Computed values

At the r²SCAN level, an atomically thin sheet of 2H-gallium(II) sulfide (layer number N = 1) shows a valence band maximum below the vacuum level of 6.50 eV. In the lab, GaS (P63/mmc) shows an ionisation energy of 6.5 eV (ultraviolet photoemission in ultrahigh vacuum).

At the PBEsol+D3 level, neutral Ga_Se (site 1 of 2) in 3R-gallium selenide (biaxially strained by +2% in the (0001) plane, supercell of 28 atoms, selenium-rich) (remark: doubtful: it includes the strain energy of another functional's geometry) shows a formation energy E_f of 4.04 eV.

According to r2SCAN+rVV10, neutral V_N (site 2 of 6) in ScGa₂Al₃N₆ (Cm) (simulation box of 36 atoms) has a maximum spin magnetic moment on a single atom of 0.067 μ_B.

According to PBE0@PBE, a (010)-oriented surface of GeSi₂ (C2/m) (H-terminated 7.8 Å slab) has a calculated band gap of 2.54 eV.

According to PBE, neutral V_Sn (site 1 of 3) in ordered Sn₁.₅Ge₁.₅N₄ (Pm) (28-atom simulation cell, with respect to the elemental phases) (remark: doubtful: it includes the strain energy of another functional's geometry) has a formation energy E_f of 7.56 eV.

At the HSEsol level, neutral Te_Se in a sheet of ScSbSeTe₂ (simulation box of 35 atoms) shows a calculated max. energy gap near EF of 1.401 eV and a calculated highest occupied to lowest unoccupied eigenvalue gap of 1.401 eV.

At the PBE level, a (112̄0)-oriented surface of dicalcium nitride (R3̄m) (5.4 Å thick) shows a ⟨dNN⟩ of 2.249 Å, a film thickness measured between the outermost atomic centers of 3.522 Å and a minimum atomic pair distance r_min of 2.192 Å.

At the PBE level, a neutral Ga vacancy (site 3 of 6) in Ga3AlN4 (Cm) (32-atom cell) shows an average displacement of first-nearest-neighbor atoms away from the defect site of 0.199 Å and a maximum atomic displacement in the host lattice of 0.216 Å.